Calculated properties

## monoclinic C16H24I4CuN2 [C2, No. 5]
rVV10 results
remark: without LO-TO splitting
highest optical phonon frequency at Γ: 3183 cm⁻¹

## tetragonal calcium lead telluride (CaPb2Te3) [I4/mmm, No. 139]
DFT-HSE06 results
theoretical E_gap: 1.59 eV

## orthorhombic intermetallic TiAl2 [Pmmn, No. 59], +0.75% isotropic strain within the (001) plane
rSCAN results
average DOS within approximately ±0.2 eV of the Fermi level: 0.626 states/eV per atom

## orthorhombic Mg3S2Te [Immm, No. 71]
PET-OMAD-S (machine-learned potential) results
K_0: 64 GPa

## monoclinic AsS [C2/c, No. 15]
DFT (LDA) results
theoretical direct band gap: 1.804 eV

## rhombohedral lanthanum cobalt boride (LaCo12B6) [R-3m, No. 166]
DFT-HSE06 results
remark: doubtful
formation energy: -0.22 eV/atom

## cubic intermetallic LiVOsSn [F-43m, No. 216]
PBEsol+DMFT results
largest long-lived d-shell local moment in the paramagnetic state: 0.073 Bohr magnetons
maximum instantaneous local moment of a d shell: 1.844 Bohr magnetons

## hexagonal diamond Si, -2.4% isotropic strain within the (11-20) plane
PET-OMat-S (machine-learned potential) results
energy relative to the unstrained structure: 15.07 meV per atom
avg. in-plane stress (+ = tension): -4.915 GPa

## melilite-type Ca2MgO7Si2
DFT-HSE06 results
remark: doubtful: it includes the strain energy of another functional's geometry
formation energy: -3.11 eV/atom
experimental value: formation enthalpy = -3.338 eV/atom (akermanite, 298 K)

## tetragonal Mo2NO5Sr2 [P4/mmm, No. 123]
r2SCAN+rVV10 results
average DOS within approximately ±0.2 eV of the Fermi level: 0.237 states/eV per atom

## orthorhombic intermetallic ScRh2Ga [Cmcm, No. 63]
DFT-r2SCAN results
average DOS within approximately ±0.2 eV of the Fermi level: 0.528 states/eV per atom

## tetragonal intermetallic MgCd3Ta2Pd18 [I4mm, No. 107]
SOGGA11 results
theoretical E_gap: 0.00 eV

## ZrNbPt12Sb2 [I4/mmm]
rev-vdW-DF2 results
average DOS within approximately ±0.4 eV of the Fermi level: 0.638 states/eV per atom

## Sc3As2Bi [P63/mmc]
MACE-MPA-0 (machine-learned potential) results
Hill-averaged shear modulus G_H: 45.70 GPa
E_VRH: 114.2 GPa
elastic stiffness coefficient c11: 123.7 GPa
elastic stiffness coefficient c12: 45.43 GPa
elastic stiffness coefficient c13: 55.44 GPa
elastic stiffness coefficient c33: 125.4 GPa

## trigonal magnesium mercury cadmium telluride (MgHgCdTe3) [P3m1, No. 156]
DFT-PBEsol results
atomic volume: 34.1 Å^3/atom

## AuAlSnSe4 [P1]
TASK results
remark: doubtful: so small a gap may close between the k-points
theoretical E_gap: 0.06 eV

## monoclinic rubidium potassium copper arsenide (RbKCuAs) [P21/m, No. 11]
DFT-r2SCAN results
electron effective mass: 0.42 m₀

## rhombohedral magnesium nickel gallium oxide (Mg2NiGaO6) [R3, No. 146]
DFT-HSE06 results
theoretical E_gap: 0.00 eV

## orthorhombic intermetallic La3RuGa [Fmmm, No. 69]
DFT-PBEsol results
atomic volume: 25.2 Å^3/atom

## Pd3Al5 [Pmmm]
DFT-r2SCAN results
atomic volume: 14.6 Å^3/atom

## rhombohedral Ba2O6SeZn [R-3m, No. 166]
DFT-HSE06 results
formation energy: -1.86 eV/atom

## orthorhombic Al3In2P4Sb [Imm2, No. 44]
WC results
atomic volume: 23.9 Å^3/atom

## monoclinic tungsten vanadium oxide (WV2O6) [C2, No. 5], ferromagnetic (110) planes stacked antiferromagnetically
DFT-r2SCAN results
largest atomic spin magnetic moment: 1.350 Bohr magnetons
experimental value: WV2O6 (P42/mnm): ordered moment = 0.9 μB (for V, neutron powder diffraction)

## orthorhombic intermetallic LiCuAg3Zn4 [Imm2, No. 44], ε_biax = +1.5% in the (010) plane, all other strains zero
HISS results
average DOS within approximately ±0.2 eV of the Fermi level: 0.219 states/eV per atom
energy relative to the unstrained structure: 3.989 meV per atom
avg. in-plane stress (+ = tension): 2.740 GPa

## AgCu4NiAl2 [Pm]
DFT-r2SCAN results
formation energy: -0.16 eV/atom

## orthorhombic Cd3MgS3Se [Fmmm, No. 69]
DFT-r2SCAN results
formation energy: -0.91 eV/atom

## rhombohedral sodium barium arsenide (Na4BaAs2) [R-3m, No. 166], +1% isotropic strain within the (10-10) plane
DFT-HSE06 results
theoretical E_gap: 1.14 eV

## Mo3WTe8 [Imm2]
rev-vdW-DF2 results
atomic volume: 25.4 Å^3/atom

## orthorhombic manganese cobalt silicide (Mn2CoSi3) [Cmmm, No. 65], +3% [100] uniaxial strain
DFT-r2SCAN results
remark: doubtful
energy relative to the unstrained structure: 9.376 meV per atom

## tetragonal CuMg2MnPt2Ti2 [P-4m2, No. 115]
DFT-r2SCAN results
atomic volume: 14.6 Å^3/atom

## Ba2PbGeO6 [P4/mmm]
DFT-r2SCAN results
formation energy: -2.14 eV/atom

## LaY4AlO9 [Cm]
TASK results
remark: doubtful
hole effective mass m_h* harmonically averaged over directions: 2.061 m₀